compound  space group  theory  volume [Å³/atom]  lab value
CaSn2Cl6  R-3m, rhombohedral  r2SCAN+rVV10  28.8  -
ZrTa4B10  Cmmm, orthorhombic  DFT (r2SCAN)  9.3  -
HoAl3  Pm-3m, cubic  DFT (r2SCAN)  18.8  HoAl3 (R-3m): volume = 18.98 Å³/atom (diffraction)
IrGaGe3  P3_121, trigonal  DFT (r2SCAN)  17.4  -